crystal & space group & system & theory & remark & result & measured \\
\hline
Hg3AsCl3 & Pm & - & DFT (LDA) & - & electron band mass 0.09 m0 & - \\
orthorhombic Ba$_{2}$ScBiSn$_{2}$O$_{9}$ & Cmmm, #65 & - & BLYP & doubtful: it includes the strain energy of another functional's geometry & formation energy from the elements -2.17 eV per atom & - \\
tetragonal Cd$_{5}$OSe$_{4}$ & I$\bar{4}$m2, #119 & - & DFT-PBEsol & - & single-crystal elastic constant C33 59.39 GPa; single-crystal elastic constant C44 17.58 GPa; polycrystalline Poisson's ratio ν (Hill average) 0.389; longitudinal wave velocity of the polycrystalline aggregate 3.622 km s⁻¹; speed of sound (shear waves, polycrystal) 1.544 km s⁻¹; Debye temperature from elastic constants 177.2 K & - \\
tetragonal ordered Mg$_{0.4}$Hg$_{0.6}$S & I$\bar{4}$m2, #119 & - & DFT-HSE06 & - & atomic volume 24.6 Å3/atom & - \\
rhombohedral cadmium hafnium fluoride CdHfF$_{6}$ & R$\bar{3}$, #148 & - & DFT-PBEsol & - & formation energy from the elements -3.20 eV per atom & - \\
V4N & Pm-3m & - & DFT-HSE06 & - & min. optical phonon freq. at Γ (imag. as negative) 192.8 cm⁻¹ & - \\
trigonal intermetallic ScTa$_{6}$Nb$_{2}$ & P$\bar{3}$m1, #164 & - & PET-OMat-S (machine-learned potential) & without LO-TO splitting & ω$_{max}$(Γ) 240 cm⁻¹ & - \\
orthorhombic intermetallic CaYPt$_{2}$Ga & Imm2, #44 & - & MACE-MPA-0 (machine-learned potential) & - & min. optical phonon freq. at Γ (imag. as negative) 76.74 cm⁻¹ & - \\
HfWSi & P-62m & - & r2SCAN+rVV10 & - & average DOS within approximately ±0.2 eV of the Fermi level 0.910 states/eV per atom & - \\
monoclinic CH$_{3}$Cl & P2$_{1}$/c, #14 & under 2 GPa pressure & DFT (LDA) & without LO-TO splitting & ω$_{max}$(Γ) 3066 cm⁻¹ & - \\
cubic lanthanum nickel oxide LaNi$_{7}$O$_{12}$ & Im$\bar{3}$, #204 & under 9 GPa pressure & DFT-r2SCAN & - & atomic volume 9.0 Å3/atom & - \\
tetragonal Pb$_{2}$CdSSe$_{2}$ & I4mm, #107 & - & rev-vdW-DF2 & - & average DOS within approximately ±0.2 eV of the Fermi level 0.076 states/eV per atom & - \\
La2S2Te & P-3m1 & - & DFT-HSE06 & - & calculated E$_{gap}$ 2.60 eV & - \\
tetragonal calcium iron carbide CaFeC & P4/nmm, #129 & - & DFT-r2SCAN & - & atomic volume 16.1 Å3/atom & - \\
Br6 Na2 W1 & Fm-3m & - & MACE-MPA-0 (machine-learned potential) & - & atomic volume 32.3 Å3/atom & - \\
monoclinic ordered ZnTe$_{0.375}$Se$_{0.625}$ & Cm, #8 & - & rVV10 & - & atomic volume 25.8 Å3/atom & - \\
rhombohedral Zr$_{8}$SiC$_{3}$ & R$\bar{3}$m, #166 & under 12 GPa pressure & MS2 & - & average DOS within approximately ±0.4 eV of the Fermi level 0.530 states/eV per atom & - \\
hexagonal yttrium nickel boride YNi$_{4}$B & P6/mmm, #191 & under 7.5 GPa pressure & vdW-DF2 & - & average DOS within approximately ±0.4 eV of the Fermi level 0.530 states/eV per atom & - \\
trigonal ordered Cd$_{0.625}$Hg$_{0.375}$S & P3m1, #156 & ordered P3m1 structure with 12% unlike-atom pairs & BEEF-vdW & - & calculated E$_{gap}$ 0.25 eV & - \\
cubic intermetallic Cd$_{3}$In & Pm$\bar{3}$m, #221 & +1.6% (001) biaxial strain & DFT-PBEsol & without LO-TO splitting & ω$_{max}$(Γ) 119 cm⁻¹ & - \\
Al4NPAs2 & P-4m2 & - & TASK & - & absorption edge at α = 10 μm⁻¹ 3.710 eV; reflectance at 589 nm 21.96 %; refractive index at 589 nm 2.764; k (589 nm) 0.015; refractive index at 193 nm 2.886; k (193 nm) 2.796 & - \\
orthorhombic scandium phosphate (ScPO$_{4}$) & Cmcm, #63 & - & DFT-PBEsol & - & Debye temperature from elastic constants 626.2 K & - \\
tetragonal intermetallic WFe$_{2}$Pt & I$\bar{4}$m2, #119 & - & TASK & - & magnetization M 0.97 μB per atom & - \\
hexagonal intermetallic MnTiZr$_{6}$ & P$\bar{6}$m2, #187 & - & MACE-MPA-0 (machine-learned potential) & - & single-crystal elastic constant C11 95.68 GPa; single-crystal elastic constant C12 105.2 GPa; single-crystal elastic constant C13 66.68 GPa; single-crystal elastic constant C33 146.7 GPa; single-crystal elastic constant C44 21.69 GPa & - \\
Cu2CdGeSeS3 & P1 & P1 order with 50% unlike pairs & DFT-PBEsol & doubtful: the gap is so narrow that the bands may be crossed or inverted & calculated E$_{gap}$ 0.07 eV & - \\
rhombohedral InBPAs & R3m, #160 & in the unit cell of GaBPAs & r2SCAN+D3(BJ) & - & average DOS within approximately ±0.2 eV of the Fermi level 0.179 states/eV per atom; average Fermi velocity 4.191 10⁵ m/s & - \\
Mg2SeS & P-4m2 & -3% uniaxial strain along [100] & PBEsol+D3(BJ) & - & atomic volume 23.3 Å3/atom & - \\
hexagonal indium antimonide (InSb) & P$\bar{6}$m2, #187 & - & mBEEF & - & atomic volume 26.0 Å3/atom & InSb (F-43m): volume = 33.85 Å³/atom (diffraction) \\
germanium (Ge) & - & - & DFT-r2SCAN & doubtful & polycrystalline Poisson's ratio ν (Hill average) 0.196 & Poisson's ratio = 0.28 \\
tetragonal Zn$_{4}$O$_{3}$S & I$\bar{4}$2m, #121 & uniaxially strained by -0.8% along [110] & DFT-r2SCAN & - & atomic volume 13.4 Å3/atom & - \\
CdZrF6 & P-31c & -1.5% biaxial strain in the (0001) plane & CAM-B3LYP & - & calculated E$_{gap}$ 11.31 eV & - \\
Sc2TiInO6 & R3 & - & MACE-MPA-0 (machine-learned potential) & - & Voigt–Reuss–Hill shear modulus 62.28 GPa; polycrystalline Young's modulus (Hill) 164.9 GPa; single-crystal elastic constant C11 247.1 GPa; single-crystal elastic constant C12 127.2 GPa; single-crystal elastic constant C13 107.6 GPa; single-crystal elastic constant C33 231.9 GPa & - \\